Calculated properties

| Compound | Symmetry | Functional | Result | experimental value |
|---|---|---|---|---|
| Li2NiIn | F-43m | r2SCAN meta-GGA | ω_max(Γ) without LO-TO splitting 410 cm-1; min. optical phonon freq. 154 cm-1; root-mean-square vibrational frequency 265 cm-1 | - |
| YbCl2 | Pnnm | r2SCAN+rVV10 | ω_max(Γ) without LO-TO splitting 259 cm-1; position of the strongest Raman peak 230 cm-1; Raman scattering efficiency of the strongest peak above 50 cm⁻¹ 132.4 10⁻⁹ per cm and steradian; Raman efficiency summed over all non-longitudinal modes above 50 cm⁻¹ 478.2 10⁻⁹ per cm and steradian; Raman peak area ratio A_strongest/A_total for non-LO modes above 50 cm⁻¹ 28 % | - |
| fergusonite NbLaO4 | - | r2SCAN meta-GGA | ω_max(Γ) without LO-TO splitting 803 cm-1; position of the strongest Raman peak between 120 and 400 cm⁻¹ 321 cm-1; Raman efficiency of the most intense line between 120 and 400 cm⁻¹ 262.0 10⁻⁹ per cm and steradian; total Raman scattering efficiency in the 120–400 cm⁻¹ range (excluding LO modes) 705.2 10⁻⁹ per cm and steradian; fraction of the full spectrum's integrated Raman intensity due to the strongest line from 120 to 400 cm⁻¹ 19 % | highest zone-centre phonon = 803.4 cm⁻¹ (monoclinic fergusonite, powder, 300 K, Raman spectroscopy) |
| InNbO4 | P2/c | r2SCAN meta-GGA | ω_max(Γ) without LO-TO splitting 807 cm-1; position of the strongest Raman peak between 120 and 400 cm⁻¹ 349 cm-1; Raman efficiency of the most intense line between 120 and 400 cm⁻¹ 147.0 10⁻⁹ per cm and steradian; total Raman scattering efficiency in the 120–400 cm⁻¹ range (excluding LO modes) 628.8 10⁻⁹ per cm and steradian; fraction of the full spectrum's integrated Raman intensity due to the strongest line from 120 to 400 cm⁻¹ 12 % | highest zone-centre phonon = 817 cm⁻¹ (powder, Raman spectroscopy) |